A nearest-neighbor H_i–V_C pair in 4H-silicon carbide (4H polytype, charge -1, on the C site with 4 Si at 1.89 Å, atom: C with 4 Si at 1.85 to 1.90 Å, 2.6 Å from the defect) was studied in HSE06 ΔSCF on r²SCAN geometries (remark: such values missed their lab check), where its core-level C 1s binding-energy shift (relative to the same site in the perfect crystal) equals -0.56 eV and its core-level C 1s binding-energy shift (relative to the mean over C's sites in the perfect crystal) equals -0.54 eV.
Within HSE06 + Boltzmann transport with a constant relaxation time, K3Au5Tl (Imma) (r2SCAN structure, axes a < c < b) (remark: the same calculation in r2SCAN missed its lab check on Hall coefficients for a constant mean free path) is found to have an ordinary weak-field Hall coefficient at 295 K (negative if electron-like) (field along a) of -20.4 ×10⁻¹⁰ m³/C, an ordinary weak-field Hall coefficient at 295 K (negative if electron-like) (field along b) of -8.27 ×10⁻¹⁰ m³/C, an ordinary weak-field Hall coefficient at 295 K (negative if electron-like) (field along c) of -1.89 ×10⁻¹⁰ m³/C and an ordinary weak-field Hall coefficient at 295 K (negative if electron-like) (averaged over directions) of -10.2 ×10⁻¹⁰ m³/C.
Within CCSD(T)//ωB97X-D3(BJ), the AsH(CF3) + H⁺ + 2e⁻ channel in the electron ionization of gas-phase AsH2(CF3) (remark: not checked against measurements) is found to have a thermochemical threshold energy at 0 K of 16.73 eV.
Within ωB97X-D3(BJ), gaseous Si(NH2)4 (name: tetraaminosilane) is found to have a zero-point energy of 2.904 eV.
Within DD-RSH-CAM, a Mg_i center in tungsten(VI) oxide (P21/c) is found to have a distance from the Mg atom to its nearest neighbour, O (charge +2) of 2.14 Å and a distance from the Mg atom to its nearest neighbour, O (charge +1) of 2.13 Å.
A surface Mo atom (bonded to H and 10 Mo, and to C and Al of the adsorbate; 0.1 Å above the adsorbate-free surface's top heavy atom) beside the adsorbed product of the step AlMe2* → AlMe* + Me* (earlier: AlMe3 monomer dissociates at its bond to Me) on bare Mo(110) (coverage 0.89 per nm²) was studied in r²SCAN on r²SCAN+rVV10 geometries (remark: the product may have lower forms), where its Bader charge of Mo (ground state) equals -0.08 e and its Bader charge of Mo (with the core hole, counting its charge) equals -0.52 e.
The reaction SiH4 → SiH3* + H* on amorphous HfO2 with 6.7 OH/nm² (10 Pa gas pressure, 1.19 nm² cell) was studied in transition-state theory on rev-vdW-DF2//r²SCAN+rVV10 (remark: this method missed its lab check on sticking probabilities; a higher saddle may lie on the way; one patch of a glass that a learned potential made; other bonds change too; the product can fall back, so it assumes a further step that takes 1 s; the saddle covers only part of the step; with estimated vibrations), where its log10 of the net rate per site in s⁻¹, ignoring competing reactions (150 °C) equals -17.9, its log10 of the net rate per site in s⁻¹, ignoring competing reactions (250 °C) equals -16.9, its log10 of the net rate per site in s⁻¹, ignoring competing reactions (350 °C) equals -16.2 and its log10 of the net rate per site in s⁻¹, ignoring competing reactions (450 °C) equals -15.7.
Within DFT (LDA), the P21/c monoclinic phase of Hf0.5Zr0.5O2 with Al dopants at 6.25% of cation sites and charge-neutralizing O vacancies at 1.56% of sites (film constrained in plane to the (001) net of the polar phase, biaxially strained by +3%, own lowest-energy orientation, alloy modeled by one Hf15Zr15Al2O63 SQS) (remark: not checked against measurements) is found to have a shortest edge of the pseudocubic cell of 5.037 Å, a middle edge of the pseudocubic cell of 5.127 Å and a longest edge of the pseudocubic cell of 5.334 Å.
The initial uptake of bis(ethylcyclopentadienyl)ruthenium after the inhibitor benzotriazole (100 Pa; a full layer wherever it stays) on bare Ru(0001) surface versus a methylated amorphous SiO2 surface used to model SiOCH, with 2.8 Si-CH3 and 1.4 OH per nm² (10 Pa precursor partial pressure) was studied in transition-state theory on rev-vdW-DF2//r²SCAN+rVV10 (no better than guessing on published processes) (remark: this method missed its lab check on sticking probabilities; first steps on ideal surfaces, not a film's selectivity; one patch of a glass that a learned potential made; the limits are for a further step that takes 1 s or no time; the slab may have a lower form; this approach missed its lab check on selectivity; uptake on Ru(0001) may be too high; uptake on SiOCH may be too high), where its lower limit of log10 of the uptake rate on Ru(0001) over that on SiOCH (150 °C) equals 19.0 and its upper limit of log10 of the uptake rate on Ru(0001) over that on SiOCH (150 °C) equals 22.0.
an extra Zr atom in amorphous Ti42C17N41 (relaxed from the largest voids, mean over sites) was studied in DFT-r2SCAN (remark: this method missed its lab check; a learned potential made the glass; other atoms move most in some hops; single hops understate the barrier to diffusion), where its barrier of the easiest single hop equals 1.31 eV and its solution energy at the easiest hop's saddle (against bulk Zr) equals -0.67 eV.
Within r²SCAN+rVV10//rev-vdW-DF2, the reaction Al(CH3)2F* → Al(CH3)F* + CH3* on W(110) (remark: the same calculation in rev-vdW-DF2 missed its lab check; a bond is so stretched that an adsorbate may be little more than its pieces; no saddle, as the path falls straight to the products; the top lies below the separated reactants or products) is found to have an energy of the proposed path's top above the adsorbed reactant of -0.02 eV.
the elementary step N2O* + * → NO* + N* on Cu(111) was studied in harmonic transition-state theory on optB88-vdW//rev-vdW-DF2 (remark: the same calculation in rev-vdW-DF2 missed its lab check on barriers), where its log10 of the forward rate constant in s⁻¹ (200 °C) equals -3.4, its log10 of the forward rate constant in s⁻¹ (300 °C) equals -1.0, its log10 of the forward rate constant in s⁻¹ (400 °C) equals 0.8, its log10 of the backward rate constant in s⁻¹ (300 °C, per site at unit coverages) equals 8.8 and its log10 of the reaction probability per collision from the gas (300 °C) equals -13.5.
Experiment gives NiAl (Pm-3m) a work function of 4.8 eV (single crystal, (110) face). The (100) surface of NiAl (Pm-3m) (outer planes as cut: Ni/Al/Ni/Al at depths of 0.0/1.4/2.9/4.3 Å) was studied in rev-vdW-DF2 (remark: not checked against measurements), where its work function equals 4.94 eV.
Within a collision-limit estimate on r²SCAN-D4//PBE0-D3(BJ), the gas-phase reaction Zr(iBu)(OMe)3 → Zr(OMe)3 + iBu (remark: not checked against measurements) is found to have a log10 of an upper bound on the high-pressure rate constant in s⁻¹ (200 °C) of -8.2, a log10 of an upper bound on the high-pressure rate constant in s⁻¹ (300 °C) of -3.2 and a log10 of an upper bound on the high-pressure rate constant in s⁻¹ (400 °C) of 0.3.
gaseous Ti(NMe2)3(OSiMe3) was studied in PBE0-D3(BJ), where its dipole moment equals 0.67 D, its HOMO energy equals -6.02 eV, its calculated HOMO-LUMO gap equals 5.62 eV, its zero-point energy equals 945.2 kJ/mol, its standard entropy at 298 K equals 704 J/(mol K) and its harmonic wavenumber of the strongest infrared band equals 983 cm-1.
The reaction Ti(HCOO)3* + HCOOH(g) → Ti(HCOO)4* + H* (on O) at a top Ti atom (originally bonded to 5 O) on clean rutile TiO2(110) surface (in-plane supercell area: 1.15 nm2) was studied in RPBE//r²SCAN+rVV10 (remark: not checked against measurements; a state may be metastable; sensitive to the slab's thickness), where its reaction energy of the ligand's uptake equals -0.09 eV.
CaPt2Ge2 (P4/nmm) (cell and coordinates from the r²SCAN meta-GGA) was studied in DFT-r2SCAN, where its mean Fermi velocity equals 6.57 ×10⁵ m/s.
polar orthorhombic ZrO2 (space group 29) with a cation-site Ce fraction of 6.25% (one Zr30Ce2O64 quasi-random supercell as a single-domain (111) film, equibiaxial strain of +3%, Voigt axes set with 1 on the long axis and 3 on the polarization vector counted from the fluorite structure) was studied in r²SCAN+rVV10 (remark: not checked against measurements), where its piezoelectric constant d33,f of a clamped film (along its normal) equals 1.75 pm/V.
Within r²SCAN-D4//ωB97X-D3(BJ), the gas-phase dissociative ionization e⁻ + ZnEtPh → ZnEt⁺ + Ph + 2 e⁻ (remark: not checked against measurements) is found to have a thermochemical threshold energy at 0 K of 10.31 eV.
Within r²SCAN + spin-orbit coupling + Boltzmann transport with a constant mean free path, YRh2B2C (I4/mmm) (cell and coordinates from the r²SCAN meta-GGA) (remark: not checked against measurements) is found to have a transverse orbital magnetoresistance Δρ/ρ (averaged over three axes, with field times mean free path at 100 T nm) of 0.76 %, a transverse orbital magnetoresistance Δρ/ρ (averaged over three axes, with field times mean free path at 1000 T nm) of 21 %, a longitudinal orbital magnetoresistance Δρ/ρ (averaged over three axes, with field times mean free path at 100 T nm) of 0.24 % and a longitudinal orbital magnetoresistance Δρ/ρ (averaged over three axes, with field times mean free path at 1000 T nm) of 8.5 %.
Within HSE06 on r²SCAN geometries, an In atom (bonded to 5 O; 2.24 Å from the defect) at an O vacancy holding one H (charge +1; as H on metal; the missing O was bonded to 3 In and 1 Zn; nearest metals Zn at 2.2 Å, In at 2.2 Å, In at 2.3 Å, In at 2.3 Å and Zn at 3.4 Å) in amorphous indium zinc oxide with an atomic In:Zn ratio of 2:1 (remark: such values missed their lab check, which had only other elements; a learned potential made the glass) is found to have a quadrupole coupling C_Q of ¹¹⁵In of -160 MHz.
A C atom (in C3H6O2; bonded to 2 O and C, and to Si of the surface) of reacted EtCOOH (inserted into a surface Si-Si bond) on Cl-terminated Si(100)-(2×1) (one Cl per dimer atom) (adsorbate coverage of 0.85 per nm²) was studied in r²SCAN+rVV10 (remark: other products may be lower), where its shortest bond length C-O equals 1.41 Å, its longest bond length C-O equals 1.43 Å, its bond length C-C equals 1.52 Å, its bond length C-Si (to the surface) equals 1.91 Å and its height above the adsorbate-free surface's top heavy atom equals -0.5 Å.
rutile TiO2 with 2 Y for Ti and 1 O vacancy in 8 formula units (lowest arrangement found, (001) film at +2% biaxial strain, space group Imm2, the ideal rutile cell's axes a ≤ b) was studied in DFT-PBEsol (remark: the same calculation in PBEsol on the r2SCAN+rVV10 structure missed its lab check), where its optical permittivity along a equals 5.26, its optical permittivity along b equals 5.26 and its optical permittivity along c equals 5.89.
the gas-phase reaction SnMe3Et → SnHMe3 + C2H4 was studied in ωB97M-V//PBE0-D3(BJ) (remark: not checked against measurements), where its reaction enthalpy at 298 K equals 106.1 kJ/mol, its Gibbs energy of reaction at 298 K and 1 bar equals 64 kJ/mol, its Gibbs energy of reaction at 500 K and 1 bar equals 34 kJ/mol and its Gibbs energy of reaction at 700 K and 1 bar equals 4 kJ/mol.
Within RPBE on rescaled rev-vdW-DF2 geometries, Ti_Si in RhSi(011) (MnP type, Si termination, depth 4.2 Å) (lattice constants ordered b < a < c) (remark: the same calculation in rev-vdW-DF2 missed its lab check on pure metals) is found to have a substitution energy (Ti taken from solid Ti, Si returned to solid Si) of 1.09 eV.
substitutional B on the Se site in freestanding InSe monolayer was studied in r²SCAN+rVV10 (remark: such values missed their lab check), where its transition level above valence band (+2/+1) equals -0.58 eV, its transition level below conduction band (+2/+1) equals 2.65 eV, its transition level relative to the vacuum level (+2/+1) equals -6.85 eV, its transition level above valence band (+1/0) equals 0.46 eV, its transition level below conduction band (+1/0) equals 1.61 eV and its transition level relative to the vacuum level (+1/0) equals -5.80 eV.
Within r²SCAN+rVV10, adsorbed SO2 on clean Pnma NiSi(010), with b the shortest cell edge (molecular adsorption, coverage 0.89 nm⁻²) (remark: the thin slab distorts; the surface is metastable, as it has a lower form) is found to have a shortest bond from adsorbate S to surface Ni of 2.31 Å, a shortest bond from adsorbate O to surface Si of 1.72 Å and a largest change in S-O bond length on adsorption of 0.189 Å.
Within r²SCAN on HSE06 geometries, a Ni_Zn center in zincite (zinc oxide) (charge +1, spin 3/2, about C3v symmetry, nucleus: Zn with 4 O at 1.95 to 2.03 Å, 3.25 Å from the atom with the most spin, mean of 6 alike) is found to have a quadrupole coupling eQVzz/h of ⁶⁷Zn of 11.1 MHz and a net spin on the atom (in its Voronoi cell) of 0.007 electrons.
Li2RhGa (F-43m) was studied in TASK (remark: not checked against measurements), where its ballistic conductance per area (across the (001) plane) equals 0.801 ×10¹⁵ S/m², its ballistic conductance per area (across the (110) plane) equals 0.755 ×10¹⁵ S/m², its ballistic conductance per area (across the (111) plane) equals 0.759 ×10¹⁵ S/m² and its ballistic conductance per area (mean over all planes) equals 0.775 ×10¹⁵ S/m².
Within PBE0-D3(BJ)//ωB97X-D3(BJ), the gas-phase reaction Ir(CH2CHCH2)(CO)3 + HI → IrI(CO)3 + CH3CHCH2 (remark: the same calculation in ωB97M-V missed its lab check on transition metals' reaction enthalpies) is found to have a reaction enthalpy at 298 K of -89.3 kJ/mol.
the aqueous cleavage of the As-O bond of As(OH)2-OAs(OH)2 (a cluster model of the native oxide of a III-V compound of As) by water (+3 explicit H2O, pure H2O, associative) was studied in LC-ωPBE-D3(BJ)/SMD//B3LYP-D4 (remark: this method missed its lab check), where its Gibbs energy of the reactant complex relative to the separated reactants (25 °C) equals 16.3 kJ/mol, its Gibbs energy of the intermediate relative to the separated reactants (adduct, 25 °C) equals 86.6 kJ/mol and its Gibbs energy of the product complex relative to the separated reactants (25 °C) equals 10.4 kJ/mol.
A nearest-neighbor V_N–V_Ga pair in wurtzite gallium nitride (net magnetization 1 μB (q = +1), 0 μB (q = 0)) was studied in DFT-HSE06 (remark: such energies were too low in their lab check), where its vertical emission energy if radiative (electron capture at charge +1) equals 1.33 eV, its vertical photoionization energy (electron release from charge 0) equals 2.54 eV, its vertical emission energy if radiative (hole capture at charge 0) equals 0.67 eV and its vertical photoionization energy (hole release from charge +1) equals 1.88 eV.